Computed values

## CoAl3 (space group P4/mmm)
SCAN results
calculated band gap: 0.00 eV

## CsNiAlF6 (cesium nickel aluminum fluoride) (space group Imma, no. 74)
PBE+U results
cell length a: 7.142 angstrom
b: 7.308 angstrom
c-axis lattice parameter: 10.21 angstrom

## B1 barium sulfide
PBE+SOC results
B_0: 43 GPa
measured: bulk modulus 55.1 GPa (powder, isothermal, pressure derivative assumed 5.5, static compression)

## Ti3ReS8 (titanium rhenium sulfide) (space group Pmm2, no. 25)
DFT (PBE) results
DOS near E_F (about ±0.4 eV): 0.368 states/eV per atom

## WC-type molybdenum mononitride (space group P-6m2, no. 187)
BLYP results
DOS near E_F (about ±0.2 eV): 0.615 states/eV per atom
mean Fermi speed: 5.616 10⁵ m/s

## NbMoN2 (niobium molybdenum nitride) (space group Pmm2, no. 25)
DFT (PBEsol) results
min. optical phonon freq. at Γ (imag. as negative): 202.8 cm^-1

## Mo5TiN6 (molybdenum titanium nitride) (space group P-3m1, no. 164)
SevenNet-l3i5 (machine-learned potential) results
min. optical phonon freq. at Γ (imag. as negative): -159.8 cm^-1

## CsCl-type ruthenium aluminide, +1.5% biaxial strain in the (001) plane
DFT (PBE) results
volume per atom: 13.8 Å³ per atom
measured: unstrained RuAl (Pm-3m): volume 13.39 Å³/atom (diffraction)